Calculated properties

At the DFT (PBE) level, Li2Mn3B2 in Pbam shows a lattice constant a of 5.556 Å, a lattice constant b of 8.984 Å and a lattice constant c of 2.838 Å.
According to DFT (PBE), Ba3Cd2As4 in C2/m (-1.2% uniaxial strain along [010]) has a lattice constant a of 17.32 Å, a lattice constant b of 4.598 Å, a lattice constant c of 7.451 Å, a density of 5.652 g/cm³, a mean distance to the nearest neighbour of 2.920 Å and a shortest distance from Cd to its first shell of neighbours of 2.765 Å. As measured, Ba3Cd2As4 (C2/m) has a = 17.089, b = 4.608, c = 7.304 Å (single crystal, 296 K, single-crystal X-ray diffraction, on the paper's own axes).
According to DFT (PBEsol), CaPt5 in P6/mmm (biaxial ε_∥ = -1%, (11-20) plane) has a lattice constant a of 5.287 Å, a lattice constant c of 4.328 Å, a density of 15.94 g/cm³, a mean distance to the nearest neighbour of 2.709 Å, a shortest distance from Pt to its first shell of neighbours of 2.643 Å and a longest distance from Pt to its first shell of neighbours of 2.682 Å. In the lab, unstrained CaPt5 (P6/mmm) shows a = 5.322, c = 4.368 Å.
According to DFT (PBE), N4TaTiW2 in P2/m (at a pressure of 2.5 GPa) has a lattice constant a of 5.310 Å, a lattice constant b of 3.044 Å, a lattice constant c of 5.326 Å, a density of 13.31 g/cm³, a mean distance to the nearest neighbour of 2.148 Å and a mean distance from the W site to its 6 nearest neighbours of 2.185 Å.
At the DFT (PBE) level, CoFeSi in P-3m1 (biaxial ε_∥ = -1.2%, (0001) plane) shows a lattice constant a of 3.898 Å, a lattice constant c of 4.906 Å, a density of 7.349 g/cm³, a mean distance to the nearest neighbour of 2.376 Å, a shortest distance from Si to its first shell of neighbours of 2.357 Å and a longest distance from Si to its first shell of neighbours of 2.866 Å.
At the DFT (PBE) level, Fe5Ni12Sm2 in R-3m shows a lattice constant a of 8.368 Å and a lattice constant c of 12.19 Å.
According to PBE+U, F2MnO2V in Ama2 has a lattice constant a of 12.43 Å, a lattice constant b of 6.994 Å and a lattice constant c of 6.707 Å.
At the rev-vdW-DF2 level, ordered MoS0.5Te1.5 in P3m1 shows a lattice constant a of 3.439 Å, a lattice constant c of 13.61 Å, a density of 7.232 g/cm³ and a mean distance to the nearest neighbour of 2.632 Å.
At the DFT (PBEsol) level, CsNbO6W in Imma (biaxial ε_∥ = +4.5%, (100) plane) shows a lattice constant a of 7.189 Å, a lattice constant b of 7.708 Å, a lattice constant c of 10.88 Å, a density of 5.568 g/cm³, a mean distance to the nearest neighbour of 2.108 Å and a shortest distance from Cs to its first shell of neighbours of 3.375 Å.
At the DFT (PBE) level, Bi2Ni in C2/m (biaxial ε_∥ = -0.8%, (001) plane) shows a lattice constant a of 12.96 Å, a lattice constant b of 4.072 Å, a lattice constant c of 5.594 Å, a density of 10.91 g/cm³, a mean distance to the nearest neighbour of 2.704 Å and a shortest distance from Ni to its first shell of neighbours of 2.621 Å.
According to DFT (r2SCAN), ordered Sn0.25Ge0.75Se in C2/m (biaxial ε_∥ = +1%, (001) plane) has a lattice constant a of 13.53 Å, a lattice constant b of 4.075 Å, a lattice constant c of 7.032 Å, a density of 5.673 g/cm³, a mean distance to the nearest neighbour of 2.754 Å and a shortest distance from Sn to its first shell of neighbours of 2.956 Å.
At the DFT (PBE) level, SrTi2ZrO6 in P4/mmm (at 12 GPa) shows a lattice constant a of 3.827 Å, a lattice constant c of 7.594 Å, a density of 5.531 g/cm³, a mean distance to the nearest neighbour of 2.047 Å, a shortest distance from Sr to its first shell of neighbours of 2.706 Å and a longest distance from Sr to its first shell of neighbours of 2.832 Å.